{"formula": "SrMoNiP₂", "sg": "#119", "case": "(100) slab, 5.8 Å thick layer", "xc": "hybrid DFT (HSE06)", "remark": "doubtful: it includes the strain energy of another functional's geometry", "E_surf [J/m2]": 1.50}
{"formula": "vacancy-ordered double perovskite Rb₂ZrCl₆", "sg": "#225", "xc": "DFT-LDA", "V/N [Å^3/atom]": 25.7, "observed": "volume = 29.29 Å³/atom (diffraction)"}
{"formula": "Ti₈C₂N", "sg": "#12", "xc": "OFR2", "remark": "doubtful: it includes the strain energy of another functional's geometry", "enthalpy of formation [eV atom⁻¹]": -0.74}
{"formula": "MgScIr2Ga2", "sg": "P-3m1", "xc": "PET-OMat-S (machine-learned potential)", "bulk elastic modulus [GPa]": 119}
{"formula": "CaLaAl2Si2", "sg": "C2/m", "xc": "SevenNet-0 (machine-learned potential)", "V/N [Å^3/atom]": 22.9}
{"formula": "Mg₂AgInS₄", "sg": "#8", "xc": "PET-OMat-S (machine-learned potential)", "V/N [Å^3/atom]": 24.1}
{"formula": "FeCoPd₄", "sg": "#123", "xc": "PET-OMat-S (machine-learned potential)", "enthalpy of formation [eV atom⁻¹]": -0.06}
{"formula": "Ti₂Ta₄Nb", "sg": "#2", "case": "(010) slab, 6.1 Å thick layer", "xc": "DFT (PBEsol)", "work function [eV]": 4.07}
{"formula": "alpha-Gd₂S₃", "case": "(001) slab, 7.5 Å thick layer", "xc": "TM", "maximum local spin moment [μ_B]": 6.770}
{"formula": "Ba2ScZrO6", "sg": "Fm-3m", "case": "Hf substituting for Zr, 1 in 4", "xc": "r2SCAN+rVV10", "density of states N(E) averaged over approximately E_F ± 0.4 eV [states/eV per atom]": 0.710}
{"formula": "CsAg₃Se₂", "sg": "#12", "case": "neutral Ag-site vacancy (VAg) (next to 7 Ag and 3 Se), 36-atom supercell", "xc": "r2SCAN-L", "computed max. energy gap near E_F [eV]": 0.538, "computed E_gap (HOMO-LUMO) [eV]": 0.000}
{"formula": "Ba₂LaRuO₆", "sg": "#148", "case": "neutral antisite La on the Ba sublattice (LaBa), 30-atom cell, chemical potentials of the pure elements", "xc": "hybrid DFT (HSE06)", "remark": "not the ground state; doubtful: it includes the strain energy of another functional's geometry", "ΔE_f [eV]": -1.20}